Within MACE-MPA-0 (machine-learned potential), Ca2YS3 (space group P-3m1) is found to have a stiffness matrix element C44 of 55.27 GPa, a VRH Poisson's ratio of 0.222, a longitudinal wave velocity of the polycrystalline aggregate of 6.213 km s⁻¹, a polycrystalline transverse sound velocity of 3.713 km s⁻¹ and an elastic Debye temperature θD of 433.5 K. Mg2YbWO6 (space group R3) was studied in SevenNet-0 (machine-learned potential), where its stiffness matrix element C44 equals 58.32 GPa, its VRH Poisson's ratio equals 0.304, its longitudinal wave velocity of the polycrystalline aggregate equals 5.471 km s⁻¹, its polycrystalline transverse sound velocity equals 2.901 km s⁻¹ and its elastic Debye temperature θD equals 426.7 K. Pd2Fe2Co3 (space group R3m) was studied in SevenNet-0 (machine-learned potential), where its stiffness matrix element C44 equals 28.59 GPa, its VRH Poisson's ratio equals 0.386, its longitudinal wave velocity of the polycrystalline aggregate equals 4.795 km s⁻¹, its polycrystalline transverse sound velocity equals 2.067 km s⁻¹ and its elastic Debye temperature θD equals 297.8 K. Within MACE-MPA-0 (machine-learned potential), MgScAu4Zn2 (space group R-3m) (ordering with R-3m symmetry, 50% of pairs unlike) is found to have a stiffness matrix element C44 of 15.64 GPa, a frequency of the highest optical mode at Γ in the computed cell of 257.7 cm⁻¹, an energy difference ΔE with respect to the R-3m arrangement having 100% dissimilar-atom pairs of 20.80 meV per atom, a VRH Poisson's ratio of 0.393, a longitudinal wave velocity of the polycrystalline aggregate of 3.221 km s⁻¹ and a polycrystalline transverse sound velocity of 1.351 km s⁻¹. Zn2SSe (space group P3m1) was studied in SevenNet-l3i5 (machine-learned potential), where its stiffness matrix element C44 equals 20.57 GPa, its VRH Poisson's ratio equals 0.326, its longitudinal wave velocity of the polycrystalline aggregate equals 4.563 km s⁻¹, its polycrystalline transverse sound velocity equals 2.321 km s⁻¹ and its elastic Debye temperature θD equals 276.4 K. CO2 (space group P42/mnm) was studied in PET-MAD-S 1.6+D3(BJ) (machine-learned potential), where its stiffness matrix element C44 equals 8.14 GPa and its VRH Poisson's ratio equals 0.293. As measured, CO2 (Pa-3) has a Poisson's ratio of 0.26 (80 K). Ti3NbRu2 (space group P4/mmm) was studied in PET-OMat-S (machine-learned potential), where its stiffness matrix element C44 equals 74.78 GPa, its VRH Poisson's ratio equals 0.313, its longitudinal wave velocity of the polycrystalline aggregate equals 5.924 km s⁻¹, its polycrystalline transverse sound velocity equals 3.091 km s⁻¹ and its elastic Debye temperature θD equals 411.9 K. Co5Si (space group P-62m) was studied in PET-OMat-S (machine-learned potential), where its stiffness matrix element C44 equals 75.19 GPa, its VRH Poisson's ratio equals 0.300, its longitudinal wave velocity of the polycrystalline aggregate equals 6.037 km s⁻¹, its polycrystalline transverse sound velocity equals 3.224 km s⁻¹ and its elastic Debye temperature θD equals 486.0 K. Sn2WMoS8 (space group P3m1) was studied in MACE-MPA-0+D3(BJ) (machine-learned potential), where its stiffness matrix element C44 equals 12.74 GPa and its VRH Poisson's ratio equals 0.263. Sc5Pt4Si (space group P4/mmm) was studied in PET-OMat-S (machine-learned potential), where its stiffness matrix element C44 equals 47.03 GPa, its VRH Poisson's ratio equals 0.367, its longitudinal wave velocity of the polycrystalline aggregate equals 4.257 km s⁻¹, its polycrystalline transverse sound velocity equals 1.952 km s⁻¹ and its elastic Debye temperature θD equals 249.4 K. Within MACE-MPA-0 (machine-learned potential), Na2CdGeO4 (space group I-4) is found to have a stiffness matrix element C44 of 38.58 GPa, a VRH Poisson's ratio of 0.344, a longitudinal wave velocity of the polycrystalline aggregate of 4.777 km s⁻¹, a polycrystalline transverse sound velocity of 2.327 km s⁻¹ and an elastic Debye temperature θD of 314.3 K. Within r2SCAN, LiPtSn (space group F-43m) is found to have a stiffness matrix element C44 of 16.89 GPa, a VRH Poisson's ratio of 0.412, a longitudinal wave velocity of the polycrystalline aggregate of 3.481 km s⁻¹, a polycrystalline transverse sound velocity of 1.345 km s⁻¹ and an elastic Debye temperature θD of 168.8 K. Within PET-MAD-S 1.6+D3(BJ) (machine-learned potential), Rn (space group P6_3/mmc) is found to have a stiffness matrix element C44 of 1.33 GPa and a VRH Poisson's ratio of 0.377. Within SevenNet-l3i5 (machine-learned potential), TiW5Al2 (space group P-4m2) is found to have a stiffness matrix element C44 of 68.61 GPa, a VRH Poisson's ratio of 0.331, a longitudinal wave velocity of the polycrystalline aggregate of 4.894 km s⁻¹, a polycrystalline transverse sound velocity of 2.459 km s⁻¹ and an elastic Debye temperature θD of 327.9 K. Within SevenNet-l3i5 (machine-learned potential), GeSnSTe (space group R3m) is found to have a stiffness matrix element C44 of 13.42 GPa, a VRH Poisson's ratio of 0.306, a longitudinal wave velocity of the polycrystalline aggregate of 3.055 km s⁻¹, a polycrystalline transverse sound velocity of 1.617 km s⁻¹ and an elastic Debye temperature θD of 178.7 K. Al3Y3AgCuZn (space group P-6) was studied in PET-OMat-S (machine-learned potential), where its stiffness matrix element C44 equals 59.09 GPa, its VRH Poisson's ratio equals 0.291, its longitudinal wave velocity of the polycrystalline aggregate equals 4.862 km s⁻¹, its polycrystalline transverse sound velocity equals 2.639 km s⁻¹ and its elastic Debye temperature θD equals 321.1 K.